{"formula": "Au3Pd4Y", "sg": "Pmma", "xc": "revTPSS", "volume per atom [A^3/atom]": 16.6}
{"formula": "AlGaAg2O4", "sg": "P-3m1", "xc": "r2SCAN", "volume per atom [A^3/atom]": 11.5}
{"formula": "La3Ge", "sg": "P42/n", "xc": "PBEsol", "volume per atom [A^3/atom]": 29.7}
{"formula": "CrS (chromium monosulfide)", "sg": "P63/mmc", "xc": "r2SCAN", "volume per atom [A^3/atom]": 16.0, "observed": "volume = 14.81 Å³/atom (diffraction)"}
{"formula": "Sr2CuTeO6", "sg": "I4/m", "xc": "r²SCAN+U+rVV10", "volume per atom [A^3/atom]": 12.4, "observed": "volume = 12.49 Å³/atom (diffraction)"}
{"formula": "AlGa2Fe6", "sg": "C2/m", "xc": "r2SCAN", "volume per atom [A^3/atom]": 12.5}
{"formula": "Zn2Pd5Mn", "sg": "I4/mmm", "xc": "r2SCAN", "volume per atom [A^3/atom]": 14.4}
{"formula": "TiMg6O8", "sg": "Fm-3m", "xc": "HSE06", "volume per atom [A^3/atom]": 10.0}
{"formula": "Zn2CdZr2", "sg": "P4/mbm", "xc": "r2SCAN", "volume per atom [A^3/atom]": 18.9}
{"formula": "Ni2Mn", "sg": "I41/amd", "xc": "r2SCAN", "volume per atom [A^3/atom]": 11.5}
{"formula": "Ta2NdO6F", "sg": "Imma", "xc": "r2SCAN", "volume per atom [A^3/atom]": 14.3}
{"formula": "La3YO6", "sg": "Ia-3", "xc": "r2SCAN", "volume per atom [A^3/atom]": 17.5}